Calculated properties

compound, space group, system, method, computed energy gap [eV], experiment
InI, Cmcm, "+1.6% uniaxial strain along [010], other dimensions held", PBEsol, 0.91, -
AlO₈Sn₂V, No. 82, -, RPBE, 1.51, -
Ta2O5, Cmmm, +1.5% biaxial strain in the (001) plane, revPBE, 2.20, "unstrained Ta2O5 (Amm2): band gap 4.0 eV (powder, diffuse reflectance)"
O₅TiW, No. 31, "biaxial ε∥ = +1%, (001) plane", r2SCAN, 1.20, -
MoSSe, No. 187, -, HSE06, 1.08, "MoSSe (P3m1): optical gap 1.78 eV (film, 1 layer, 0 K, photoluminescence of the neutral exciton)"
HgP4, P41212, on the lattice of ZnP4, HSE06@PBE, 1.06, -
GeNi₂Si, No. 25, "+2% strain along the [100] axis, no transverse cell relaxation", PBEsol, 0.00, -
Cd3ZnS3Se, Pm, -, r2SCAN, 1.64, -
cesium silver indium chloride double perovskite, -, "+4.5% biaxial strain in (001), no Poisson relaxation", PBEsol, 1.01, -
germanium(IV) sulfide-II, -, -, LDA, 2.23, GeS2 (amorphous): optical gap 3.15 eV
SnSrTi2O6, Fm-3m, -, PBEsol, 1.43, -
Ge₃Pd₃PtSi, No. 6, -, r2SCAN, 0.00, -